{"formula": "AgInBr2I2", "sg": "No. 10", "xc": "MACE-MPA-0+D3(BJ) (machine-learned potential)", "remark": "without LO-TO splitting", "maximum zone-center phonon frequency (no LO-TO splitting) [cm-1]": 186}
{"formula": "SrPbSn2O6", "sg": "No. 25", "xc": "PBE", "remark": "doubtful", "m_h* (harmonic average over directions) [m_e]": 1.707}
{"formula": "BaSrHf2O6", "sg": "No. 123", "xc": "r2SCAN", "calculated VBM–CBM gap [eV]": 4.27}
{"formula": "Cu3GeO4", "sg": "No. 8", "case": "using the Sn3GeO4 cell parameters", "xc": "vdW-DF-cx", "net spin moment [Bohr magnetons per atom]": 0.00}
{"formula": "Ga2CS", "sg": "No. 166", "xc": "PET-MAD-S 1.6 (machine-learned potential)", "G_VRH [GPa]": 83.16, "isotropic Young's modulus in the Voigt–Reuss–Hill (VRH) scheme [GPa]": 210.0, "elastic stiffness constant C11 [GPa]": 286.2, "elastic stiffness constant C12 [GPa]": 81.72, "elastic stiffness constant C13 [GPa]": 70.78, "elastic stiffness constant C33 [GPa]": 309.4}
{"formula": "fcc tantalum", "measured": "Ta (P-421m): volume = 18.44 Å³/atom (295 K, diffraction)", "xc": "PBE", "V/N [Å^3/atom]": 18.8}
{"formula": "ordered Hf0.25Zr0.75Se2", "sg": "No. 25", "xc": "PBE", "remark": "doubtful: it includes the strain energy of another functional's geometry", "formation enthalpy [eV/atom]": -1.07}
{"formula": "Mg2Cd2SeTe3", "sg": "No. 42", "xc": "r2SCAN", "formation enthalpy [eV/atom]": -0.88}